Computed values

PBEsol predicts that Ga5Al3Sb2As6 (space group Amm2) has a cell volume per atom of 24 Å³/atom.
PBEsol predicts that Ti4Ga3Hg (space group #139) has a lowest q = 0 optical phonon frequency ν_opt (minus sign if imaginary) of 86.52 cm^-1.
PBEsol predicts that ordered Sr0.25Ca0.75F2 (space group #221) has a calculated E_g of 7.0 eV.
LDA predicts that Sn2PbGeSe2Te2 (space group Pm) has a calculated E_g of 0.3 eV.
HSE06 gives HfTi2Fe6Sn3 (space group Immm) a calculated E_g of 1.6 eV.
PET-MAD-S 1.6 (machine-learned potential) gives Ni2AuCd (space group #123) (under uniaxial strain of -1% in the [100] direction) a cell volume per atom of 14 Å³/atom.
PBEsol predicts that CsZn2BO3Cl2 (space group #155) (-0.5% (0001) biaxial strain) has a strain energy of 0.348 meV per atom and an average in-plane stress (tensile positive) of -0.490 GPa.
PBEsol gives BaCaSiBi (space group #47) a cell volume per atom of 30 Å³/atom.
r2SCAN+rVV10+SOC predicts that stannous selenide (space group #166) (remark: doubtful: the gap is so narrow that the bands may be crossed or inverted) has a calculated E_g of 0.1 eV. In the lab, SnSe (orthorhombic GeS type, Pnma) shows a band gap of 0.9 eV.
PBEsol gives Ba2SrAu (space group #38) a lowest q = 0 optical phonon frequency ν_opt (minus sign if imaginary) of 44.24 cm^-1.
PET-MAD-S 1.6+D3(BJ) (machine-learned potential) predicts that SrCu2Te2 (space group #139) (under uniaxial strain of +2.4% in the [100] direction) has a cell volume per atom of 24 Å³/atom.
r²SCAN predicts that ordered CuAlSe1.5S0.5 (space group #6) has a conduction-band effective mass of 0.66 m_e.